Task: estimate the rev-vdW-DF2 result for AsS (space group F-43m).
Answer: heat of formation 0.41 eV/atom
Experimentally, AsS (β, realgar) has a formation enthalpy of -31 kJ/mol, or -0.161 eV/atom (298.15 K).

Q: What does hybrid DFT (HSE06) give for SiTe2 (space group Pa-3) (remark: doubtful: it includes the strain energy of another functional's geometry)?
A: The heat of formation is 0.26 eV/atom.

Task: estimate the DFT (PBEsol) result for Ir$_{3}$V (space group I4/mmm).
Answer: θ$_{D}$ from the mean sound velocity 462.6 K

Task: estimate the MACE-MPA-0 (machine-learned potential) result for In$_{2}$Pd$_{3}$ (space group P-3m1).
Answer: heat of formation -0.37 eV/atom

Q: What does SevenNet-0 (machine-learned potential) give for In$_{2}$Cu$_{2}$Pd$_{3}$ (space group R-3m) (-1% biaxial strain parallel to (0001))?
A: The strain energy is 2.268 meV per atom and the average in-plane stress (σ$_{xx}$ + σ$_{yy}$)/2 (tensile > 0) is -2.243 GPa.

Q: What does HSE06+D3 give for C$_{14}$H$_{12}$N$_{2}$O$_{4}$ (space group P-1) ((001)-plane biaxial strain: +1.6%, cell clamped out of plane)?
A: The calculated smallest direct gap is 4.163 eV, the strain energy is 0.365 meV per atom and the average in-plane stress (σ$_{xx}$ + σ$_{yy}$)/2 (tensile > 0) is 0.792 GPa.

Task: estimate the DFT (PBEsol) result for CoNb (space group Pmma).
Answer: DOS within ~0.2 eV of E$_{F}$ 1.070 states/eV per atom and average band velocity magnitude at E$_{F}$ 3.204 10⁵ m/s

Task: estimate the WC result for NaLuTe2 (space group R-3m).
Answer: CBM effective mass 0.43 m_e

Task: estimate the DFT (LDA) result for Y$_{4}$AsSb$_{2}$Se (space group Imma) (ordered Imma structure with 62% unlike-atom pairs) (remark: doubtful: it includes the strain energy of another functional's geometry).
Answer: ΔE vs. P2/m order 22.05 meV per atom

Q: What does SOGGA11 give for Ni$_{2}$Zr$_{2}$GeSb (space group I-42d) (remark: doubtful: it includes the strain energy of another functional's geometry)?
A: The heat of formation is -0.83 eV/atom.

Q: What does TM give for Hg$_{2}$Pb$_{3}$S$_{4}$Te (space group R3m) (2 GPa)?
A: The DOS within ~0.2 eV of E$_{F}$ is 0.073 states/eV per atom.

Task: estimate the PET-MAD-S 1.6 (machine-learned potential) result for BiLiSr (space group P-6m2).
Answer: min. optical phonon freq. at Γ (imag. as negative) 78.34 cm⁻¹

Q: What does DFT (PBEsol) give for KSnAs (space group P63mc)?
A: The directionally averaged hole effective mass (harmonic mean) is 0.304 m_e.

Q: What does DFT (r2SCAN) give for TaO$_{2}$ (space group I4$_{1}$/amd)?
A: The V/N is 11.7 Å^3/atom.
In experiments on TaO2 (I41/a), the volume is 11.31 Å³/atom (diffraction).

Task: estimate the DFT (r2SCAN) result for CdSnMg$_{2}$Se$_{4}$ (space group C2/m).
Answer: V/N 22.9 Å^3/atom

Task: estimate the MACE-MPA-0+D3(BJ) (machine-learned potential) result for NbCuO$_{3}$ (space group P2$_{1}$/c) (-2% biaxial strain parallel to (001)).
Answer: V/N 11.2 Å^3/atom
Measurements on unstrained NbCuO3 (C2/m) find a volume of 13.54 Å³/atom (diffraction).

Task: estimate the DFT (PBEsol) result for Os$_{3}$Mo (space group Pmmn) (+1.5% biaxial strain parallel to (100)).
Answer: V/N 14.5 Å^3/atom

Task: estimate the hybrid DFT (HSE06) result for PbBi$_{2}$FeO$_{6}$ (space group R3) (ordered R3 structure with 29% unlike-atom pairs) (remark: doubtful: it includes the strain energy of another functional's geometry).
Answer: heat of formation -1.13 eV/atom

Task: estimate the DFT (r2SCAN) result for Ni$_{3}$MnFe (space group Cmcm) (10 GPa).
Answer: net spin moment 1.76 Bohr magnetons per atom

Task: estimate the DFT (PBEsol) result for SnNi$_{9}$Fe$_{2}$ (space group P4/mmm).
Answer: heat of formation -0.11 eV/atom

Q: What does DFT (r2SCAN) give for ZrLa$_{2}$MgO$_{6}$ (space group R-3)?
A: The CBM effective mass is 2.08 m_e.

Task: estimate the DFT (PBEsol) result for MnCo2Mg3 (space group P4/mmm) (on the lattice of MnCo2Tl3).
Answer: DOS within ~0.2 eV of E$_{F}$ 1.252 states/eV per atom, spin polarization near the Fermi level -66.10 %, G$_{VRH}$ 25.05 GPa, VRH Young's modulus 56.89 GPa, C11 33.93 GPa and C12 19.43 GPa

Task: estimate the DFT (LDA) result for TiW$_{2}$S$_{2}$Se$_{4}$ (space group P3m1) (uniaxial strain ε = -1.2% along [11-20]).
Answer: DOS within ~0.2 eV of E$_{F}$ 0.252 states/eV per atom

Q: What does DFT (PBEsol) give for MgLaPS (space group R-3m)?
A: The C13 is 45.67 GPa, the C33 is 88.16 GPa, the C44 is 42.76 GPa, the Poisson's ratio ν$_{H}$ in the Hill approximation is 0.305, the longitudinal wave velocity of the polycrystalline aggregate is 5.107 km/s and the speed of sound (shear waves, polycrystal) is 2.702 km/s.

Q: What does TASK give for AlPSSe$_{3}$ (space group P1)?
A: The calculated energy band gap is 2.55 eV.

Q: What does hybrid DFT (HSE06) give for HfGeN2O (space group Cc) (-1.5% biaxial strain in the (001) plane) (remark: doubtful)?
A: The directionally averaged hole effective mass (harmonic mean) is 2.843 m_e.

Task: estimate the DFT (r2SCAN) result for Sn$_{3}$Pd$_{2}$ (space group P6$_{3}$/mmc) (-4.5% biaxial strain parallel to (10-10)).
Answer: V/N 20.8 Å^3/atom

Task: estimate the DD-RSH-CAM result for ZnCaOS (space group P6$_{3}$mc).
Answer: calculated smallest direct gap 4.891 eV
When it is measured, the band gap is 3.7 eV (experimental value quoted from Sambrook et al. 2007).

Q: What does DFT (PBEsol) give for AgZnBi (space group C2/m)?
A: The DOS within ~0.2 eV of E$_{F}$ is 0.224 states/eV per atom, the G$_{VRH}$ is 19.38 GPa, the VRH Young's modulus is 52.76 GPa, the Poisson's ratio ν$_{H}$ in the Hill approximation is 0.361, the longitudinal wave velocity of the polycrystalline aggregate is 3.030 km/s and the speed of sound (shear waves, polycrystal) is 1.412 km/s.

Task: estimate the DFT (PBEsol) result for AlW$_{4}$Ta$_{5}$ (space group P4/mmm).
Answer: min. optical phonon freq. at Γ (imag. as negative) 47.99 cm⁻¹

Task: estimate the r2SCAN+rVV10 result for MoHgF$_{6}$ (space group P6$_{3}$/mmc).
Answer: calculated smallest direct gap 0.610 eV

Task: estimate the hybrid DFT (HSE06) result for Al5GaP5As (space group Pmm2) (+6.75% shear strain between [001] and [010]).
Answer: nearest-neighbor distance averaged over all atoms 2.353 Å, shortest Ga–X distance (X in the first shell) 2.348 Å and longest Ga bond length in the first coordination shell 2.412 Å